DFT results

crystal; space group; case; method; remark; result; experimental value
Ga2TeSe; P-3m1; -3.6% uniaxial strain along [0001], other dimensions held; PBE+D3(BJ); -; calculated smallest direct gap 0.193 eV; GaTe0.5Se0.5 (alloy, monoclinic, C2/m): band gap = 1.8 eV (nanostructure, photoluminescence)
Ge3 Se4 Sn1; No. 8; shear strain of +6.75% between the [001] and [010] directions; rev-vdW-DF2; -; calculated band gap 0.35 eV; -
As1 In4 P3; No. 8; -; GFN1-xTB (tight binding); -; "shear modulus (Hill average) 22.32 GPa; Young's modulus (Hill average) 59.95 GPa"; -
Ge1 Sn1; No. 156; under biaxial strain of +2% in the (0001) plane, other dimensions fixed; PET-OMAD-S (machine-learned potential); -; "energy relative to the unstrained cell 7.608 meV/atom; mean in-plane stress, positive in tension 2.048 GPa"; -
Hg3 Zr1; No. 221; -; vdW-DF-cx; doubtful; mean Fermi velocity 3.793 10⁵ m/s; -
monoclinic Ag2Te; -; -; DFT (PBE); -; volume 23.4 Å³/atom; volume = 22.61 Å³/atom (diffraction)
N2 Nb1 Ta1; No. 6; uniaxially strained by -2% along [100]; rev-vdW-DF2; -; density of states within about 0.4 eV of the Fermi level 0.141 states/eV per atom; -
Ta5Ge3; P63/mcm; on the lattice of Ta5Si3; DFT (PBEsol); -; "mean distance to the nearest neighbour 2.590 Å; mean distance from the Ge site to its 11 nearest neighbours 2.746 Å"; -
Mo1 S2 Te2 W1; No. 187; uniaxially strained by -1.5% along [1-100]; rVV10; -; lowest optical phonon at the zone centre (negative if imaginary) 23.78 cm⁻¹; -
LaFeRhGe4; Pnma; -; DFT (PBE); -; formation energy -0.45 eV/atom; -
Hg2ZnTe3; Imm2; -; r2SCAN meta-GGA; without LO-TO splitting; highest zone-center phonon 170 cm-1; -
cubic diamond (C); -; -; DFT (PBE); -; "Poisson's ratio (Hill average) 0.073; Vickers hardness (empirical estimate) 78.28 GPa; longitudinal speed of sound in a polycrystal 17.93 km/s; transverse speed of sound in a polycrystal 12.17 km/s; elastic Debye temperature 2212 K"; Poisson's ratio = 0.0691 (diamond, single crystal, average over directions), microindentation hardness = 8000 kgf/mm² (diamond, 50 g load), longitudinal speed of sound = 18.2 km/s (diamond, 298 K), transverse speed of sound = 12.8 km/s (diamond), Debye temperature = 2230 K (diamond, limit as T approaches 0 K)
C7 Si5; No. 8; +1% isotropic strain within the (010) plane; r2SCAN meta-GGA; -; "density of states within about 0.4 eV of the Fermi level 0.089 states/eV per atom; energy relative to the unstrained cell 2.670 meV/atom; mean in-plane stress, positive in tension 3.878 GPa"; -
As2 Te3; No. 12; uniaxial ε_[100] = +1.6%, ε⊥ = 0; HSE06@PBE; -; calculated band gap 0.57 eV; unstrained As2 Te3 (C2/m): band gap = 1.0 eV (298 K)
CuPt-ordered GaAlAs2; -; uniaxially strained by -0.75% along [0001]; r2SCAN meta-GGA; -; "hole mass (harmonic mean over directions) 0.232 m_e; energy relative to the unstrained cell 0.579 meV/atom; uniaxial stress, positive in tension -1.044 GPa"; -
WSSe; -; sheet; TPSS; -; calculated smallest direct gap 1.782 eV; -
wurtzite CuI; -; -; AM05; -; volume 27.4 Å³/atom; volume = 28.51 Å³/atom (diffraction)
Cl3 Ni1 Rb1; No. 194; -2.25% isotropic strain within the (0001) plane; DFT (PBE); without LO-TO splitting; highest zone-center phonon 274 cm-1; -
Cr1 Ni1 Se2; No. 164; P = 2.5 GPa; DFT (PBEsol); -; magnetic moment 0.57 μB/atom; -
fcc Au; -; -; revPBE; -; "density of states within about 0.2 eV of the Fermi level 0.281 states/eV per atom; mean Fermi velocity 13.52 10⁵ m/s"; -
O6 Sr2 Ti1 Zr1; No. 87; -0.75% isotropic strain within the (100) plane; DFT (PBEsol); -; "energy relative to the unstrained cell 1.727 meV/atom; mean in-plane stress, positive in tension -2.663 GPa"; -
HfSn3O8; Cmmm; -; r2SCAN meta-GGA; -; volume 10.9 Å³/atom; -
Ce1 Ru2 Si2; No. 139; -; r2SCAN meta-GGA; -; lowest optical phonon at the zone centre (negative if imaginary) 117.6 cm⁻¹; -
LuIn3; Pm-3m; -; r2SCAN meta-GGA; doubtful; mean Fermi velocity 7.532 10⁵ m/s; -
Mg3 O4 Zn1; No. 221; under biaxial strain of +2% in the (001) plane, other dimensions fixed; DFT (PBE); -; lowest optical phonon at the zone centre (negative if imaginary) 162.7 cm⁻¹; -
LiMnSnO4; Pmc21; spins alternating (001) planes; revTPSS; -; magnetic moment 0.00 μB/atom; -
PtSe2; -; sheet, -2% biaxial strain in its plane; RPBE; -; ionization potential 5.50 eV; -
magnesite (MgCO3); No. 167; -; r²SCAN+D3(BJ)-ATM; without LO-TO splitting; highest zone-center phonon 1462 cm-1; highest zone-centre phonon = 1446 cm⁻¹ (single crystal, Raman)
Cd1 Pb1 Se2; No. 166; -; DFT-LDA; -; formation energy -0.53 eV/atom; -
C2 Ge1 Pb1; No. 187; -; rVV10; -; "elastic constant C44 8.90 GPa; Poisson's ratio (Hill average) 0.279"; -
Si2CGe; P3m1; +3% biaxial strain in the (0001) plane; DFT (PBE); -; "density of states within about 0.4 eV of the Fermi level 0.153 states/eV per atom; mean in-plane stress, positive in tension 6.072 GPa"; -
B6 Mg2 W1; No. 191; -; PET-OMat-S (machine-learned potential); -; "shear modulus (Hill average) 142.8 GPa; Young's modulus (Hill average) 343.7 GPa; elastic constant C11 533.9 GPa; elastic constant C12 79.34 GPa; elastic constant C13 64.59 GPa; elastic constant C33 310.0 GPa"; -